First-principles data

[BEEF-vdW] CuAu-type NbIr: K_0 = 251 GPa [experimental value: bulk modulus 301 GPa (CuAu type)]
[r2SCAN+rVV10] dhcp lanthanum: K_0 = 23 GPa [experimental value: bulk modulus 24.3 GPa (dhcp)]
[PET-OMAD, Reuss's bound at 300 K, on a structure that the potential relaxed and DFT didn't] antifluorite Na2S [Fm-3m]: K_0 = 27 GPa [experimental value: bulk modulus 49.4 GPa (antifluorite)]
[r2SCAN+rVV10] orthorhombic iron diselenide: K_0 = 130 GPa [experimental value: bulk modulus 121.6 GPa (marcasite-type orthorhombic, single crystal, 300 K, single-crystal X-ray microdiffraction in diamond anvil cell)]
[MS2, Reuss's bound, as under hydrostatic pressure] calcite-type zinc carbonate: K_0 = 128 GPa [experimental value: bulk modulus 124 GPa]
[PBE+D3] kagome metal CsTi3Bi5: K_0 = 33 GPa
[r2SCANh] filled skutterudite LaRu4P12: K_0 = 181 GPa [experimental value: bulk modulus 172 GPa (filled skutterudite)]
[revTPSS] PrAlO3 [R-3c]: K_0 = 197 GPa
[PBEsol, Reuss's bound, as under hydrostatic pressure] YAB (YAl3(BO3)4) [R32]: K_0 = 187 GPa
[hybrid DFT (HSE06)] TiBe12 [I4/mmm]: K_0 = 131 GPa [experimental value: bulk modulus 123 GPa]
[HSEsol] rhodochrosite (MnCO3) [R-3c]: K_0 = 116 GPa [experimental value: bulk modulus 108 GPa (compression equation of state)]
[B3LYP] rutile magnesium fluoride: K_0 = 99 GPa [experimental value: bulk modulus 99.1 GPa]
[vdW-DF3-opt2] galaxite (manganese aluminate): K_0 = 188 GPa [experimental value: bulk modulus 200 GPa (single crystal, Brillouin scattering)]
[rVV10] Cs2AgBiBr6 [Fm-3m]: K_0 = 26 GPa [experimental value: bulk modulus 27.3 GPa]
[revPBE+D3] tetragonal copper indium telluride [I-42d, no. 122]: K_0 = 51 GPa [experimental value: bulk modulus 36 GPa (chalcopyrite)]
[PBE0] YAG (Y3Al5O12) [Ia-3d]: K_0 = 186 GPa [experimental value: bulk modulus 180.3 GPa (garnet)]